First-principles data

When TiW2 (Cmmm, No. 65) (-1.5% biaxial strain in the (001) plane) is calculated with EAM (force field), the energy difference ΔE with respect to the unstrained lattice is 10.41 meV per atom and the average in-plane stress (σxx + σyy)/2 (tensile > 0) is -6.968 GPa. We ran GFN1-xTB (tight binding) on Ga6P3As2Sb (P3m1) and found that its lowest optical phonon frequency at Γ (imaginary shown as negative) is 26.69 cm^-1. When L10 CuNi (+3% uniaxial strain along [100], other dimensions held) is calculated with GGA-PBE, the lowest optical phonon frequency at Γ (imaginary shown as negative) is 181.0 cm^-1. We ran GGA-PBE on InBN2 (Pmmn, No. 59) and found that its a is 2.873 Å, its lattice constant b is 5.983 Å, its unit-cell parameter c is 5.595 Å, its crystallographic density Dx is 5.306 g/cm^3 and its average nearest-neighbor distance is 1.618 Å. We ran PET-OMAD-S (machine-learned potential) on TiHf (R-3m, No. 166) and found that its volume per atom is 19.2 Å³/atom. We ran GGA-PBEsol on KLi6BiO6 (R-3m) (+1.5% uniaxial strain along [1-100]) (remark: doubtful) and found that its hole effective mass (harmonic mean over directions) is 1.711 m₀. We ran PBE+D3(BJ) on Ru2Cl5Br (Amm2, No. 38) (-1.5% biaxial strain in the (001) plane) and found that its electronic DOS in a window of about ±0.2 eV centered on the Fermi energy is 0.680 states/eV per atom and its average in-plane stress (σxx + σyy)/2 (tensile > 0) is -1.210 GPa. When RhNi2Cu2Al5 (Cm) (+4.5% shear strain between [001] and [010]) is calculated with GGA-PBEsol, the average nearest-neighbor distance is 2.416 Å, the smallest first-neighbour distance of rhodium is 2.431 Å and the maximum distance from Rh to its first-shell neighbors is 2.878 Å. We ran GGA-PBEsol on YSc4GaN6 (Cm, No. 8) (+1% biaxial strain in the (100) plane) and found that its me* is 0.23 m₀. We ran r²SCAN on SiGe (P-6m2, No. 187) and found that its calculated direct gap Eg,dir is 0.636 eV. We ran r²SCAN on cubic perovskite SrHfO3 and found that its volume per atom is 13.8 Å³/atom. We ran LAK on GePb3C4 (R3m, No. 160) (at 15 GPa) and found that its electronic DOS in a window of about ±0.2 eV centered on the Fermi energy is 0.142 states/eV per atom. When Al4In4Sb5As3 (P3m1, No. 156) is calculated with PET-OMat-S (machine-learned potential), the single-crystal elastic constant C44 is 19.87 GPa, the Poisson's ratio νH in the Hill approximation is 0.290, the Vickers hardness (empirical model) is 3.397 GPa, the aggregate compressional wave velocity VP is 4.010 km/s, the transverse wave speed cT in a polycrystalline solid is 2.179 km/s and the Debye temperature ΘD from the average sound velocity is 231.2 K. We ran GGA-PBE on MoReS6 (P4/m, No. 83) (at 8 GPa) and found that its electronic DOS in a window of about ±0.2 eV centered on the Fermi energy is 0.335 states/eV per atom. When Eu3PBi (P-6m2) is calculated with PET-OMat-S (machine-learned potential), the single-crystal elastic constant C44 is 9.05 GPa. When BaSrIn2O5 (Cc, No. 9) (+1.5% uniaxial strain along [100]) is calculated with HSE06@PBE, the calculated direct gap Eg,dir is 2.176 eV. We ran GGA-PBE on Pb2SnTiO6 (P4/mmm, No. 123) (remark: without LO-TO splitting) and found that its highest phonon wavenumber at q = 0 (without LO–TO splitting) is 697 cm^-1. We ran PBE+D3(BJ) on HfPtS4 (P2/m, No. 10) and found that its volume per atom is 19.8 Å³/atom. When MnFeCoIn (F-43m, No. 216) is calculated with GGA-PBEsol, the enthalpy of formation is 0.19 eV per atom. When HfZrB2 (P4/mmm, No. 123) is calculated with GGA-PBE, the lowest optical phonon frequency at Γ (imaginary shown as negative) is 137.8 cm^-1. When InSn5 (F222) (+2% biaxial strain in the (001) plane, other dimensions held) is calculated with GGA-PBE, the electronic DOS in a window of about ±0.2 eV centered on the Fermi energy is 0.534 states/eV per atom, the energy difference ΔE with respect to the unstrained lattice is 6.821 meV per atom and the average in-plane stress (σxx + σyy)/2 (tensile > 0) is 1.821 GPa. We ran GGA-PBEsol on BiCu3S3 (R-3, No. 148) (+1.6% biaxial strain in the (0001) plane) and found that its volume per atom is 18.4 Å³/atom. As measured, unstrained BiCu3S3 (P212121) has a volume of 19.26 Å³/atom (diffraction). When BaAl2ZrS6 (I-42m) is calculated with SevenNet-l3i5 (machine-learned potential) (remark: without LO-TO splitting), the highest phonon wavenumber at q = 0 (without LO–TO splitting) is 356 cm^-1. We ran r2SCAN+rVV10 on L12 NbIr3 and found that its K0 is 348 GPa.